Computed values

| crystal | symmetry | case | theory | remark | volume [Å³/atom] | experimental value |
|---|---|---|---|---|---|---|
| Ir | I4/mmm | - | WC | - | 14.6 | Ir (Fm-3m): volume 14.15 Å³/atom (diffraction) |
| Mg3CdSSeTe2 | Cm | at 4 GPa | PET-MAD-S 1.6 (machine-learned potential) | - | 27.1 | - |
| C38-type manganese aluminum germanide | - | - | hybrid DFT (HSE06) | doubtful | 16.5 | volume 15.15 Å³/atom (diffraction) |
| BaPb2SnTe4 | P2/m | - | DFT (r2SCAN) | - | 36.7 | - |
| CaBi | P63/mmc | biaxially strained by -0.8% in the (0001) plane | hybrid DFT (HSE06) | - | 34.3 | - |
| PbCdS2 | R-3m | - | TM | - | 22.9 | - |
| Ti2BiSb3 | Fmm2 | - | r²SCAN+rVV10 | - | 22.0 | - |
| CdZnSeTe | R3m | biaxially strained by +0.8% in the (10-10) plane | PET-OMAD-S (machine-learned potential) | - | 28.3 | - |
| ZnMoN2 | P63/mmc | biaxially strained by +1.5% in the (10-10) plane | TM | - | 10.0 | - |
| Ruddlesden-Popper Ba2ZrO4 | - | - | rev-vdW-DF2 | - | 17.1 | volume 17.16 Å³/atom (diffraction) |
| niobium | Fd-3m | - | GFN1-xTB (tight binding) | - | 20.9 | Nb (Im-3m): volume 18.56 Å³/atom (diffraction) |
| TaNb3AsBi3 | Pmm2 | -2.4% axial strain in the [010] direction | MACE-MPA-0 (machine-learned potential) | - | 21.8 | - |
| cesium graphite | P6/mmm | - | DFT-PBEsol | - | 14.0 | - |
| CaPtSn2Si | I4mm | - | HISS | - | 22.3 | - |
| Pd2PtIn3 | P-3m1 | - | DFT (r2SCAN) | - | 17.6 | - |
| Fe9Ge | C2/m | at 5 GPa | PET-OMat-S (machine-learned potential) | - | 11.2 | - |